Ba2InP2 in Cmc21, +1% biaxial strain in the (001) plane by DFT-LDA (remark: doubtful) -> electronic DOS in a window of about ±0.2 eV centered on the Fermi energy 0.313 states/eV per atom
9R-barium metasilicate, -1.5% isotropic strain within the (0001) plane by rigid-ion Morse (force field) -> strain energy 5.842 meV per atom, average of the two in-plane principal stresses (tension taken as positive) -5.246 GPa
WSnS2Se2 in R3m, at 3 GPa by rev-vdW-DF2 -> cell volume per atom 20.3 Å³ per atom
monoclinic TaLa₂NaO₆ in P2₁/c, +1.5% shear, axes [010] and [001] by HSE -> calculated direct gap E_g,dir 5.876 eV, strain energy 0.651 meV per atom, τ 0.997 GPa
SrLa2TaO6 in R-3 by SevenNet-l3i5 (machine-learned potential) -> frequency of the lowest Γ-point optical mode (negative values denote imaginary frequencies) 95.15 1/cm
Co2AlInO8 in P-1, no spin by GGA-PBEsol -> cell volume per atom 9.5 Å³ per atom
cubic CuPt₇ in Fm-3m, +1% isotropic strain within the (001) plane by PET-OMat-S (machine-learned potential) -> cell volume per atom 15.2 Å³ per atom [measured: unstrained CuPt7 (Fm-3m): volume 14.77 Å³/atom (diffraction)]
triclinic AlPS₂Se₂ in P1 by r²SCAN -> cell volume per atom 24.9 Å³ per atom
trigonal Al₂TiLa₃O₉ in P-3m1, -1.5% isotropic strain within the (11-20) plane by r²SCAN -> net magnetization 0.07 Bohr magnetons per atom
orthorhombic Ga₄Ca₂Na in Immm, -0.75% isotropic strain within the (100) plane by GGA-PBEsol -> electronic DOS in a window of about ±0.2 eV centered on the Fermi energy 0.431 states/eV per atom, average of the two in-plane principal stresses (tension taken as positive) -0.671 GPa
trigonal Zn₂BeSe₂Te in P3m1 by MACE-MPA-0 (machine-learned potential) -> polycrystalline shear modulus in the Voigt-Reuss-Hill approximation 29.83 GPa, polycrystalline Young's modulus (Hill) 76.75 GPa, elastic stiffness coefficient c11 108.3 GPa, elastic stiffness coefficient c12 40.03 GPa, elastic stiffness coefficient c13 31.10 GPa, elastic stiffness coefficient c33 117.8 GPa
SiCl3At in Pmn21 by PET-MAD-S 1.6+D3(BJ) (machine-learned potential) -> cell volume per atom 32.6 Å³ per atom
orthorhombic ScMg₃Te₄ in Cmmm, at the lattice parameters of Mg₃YTe₄ by OFR2 -> electronic DOS in a window of about ±0.2 eV centered on the Fermi energy 0.573 states/eV per atom
Mg4La4CdAg3In4 in P-43m by GGA-PBEsol -> frequency of the lowest Γ-point optical mode (negative values denote imaginary frequencies) 27.78 1/cm
MgHg2Zn2Se5 in R3m by r²SCAN -> electron band mass 0.07 m_0
Ti3GaC in Pm-3m, -1.5% biaxial strain in the (001) plane by r2SCAN+SOC -> electronic DOS in a window of about ±0.2 eV centered on the Fermi energy 0.571 states/eV per atom, strain energy 8.126 meV per atom, average of the two in-plane principal stresses (tension taken as positive) -6.302 GPa